Computed values

Crystal; Symmetry; Method; Remark; Formation energy [eV atom⁻¹]; expt.
PtSb₂; P-3m1, no. 164; r2SCAN+rVV10; doubtful: it includes the strain energy of another functional's geometry; -0.4; PtSb2 (Pa-3): formation enthalpy -159.6 kJ/mol (powder, high-temperature direct synthesis calorimetry)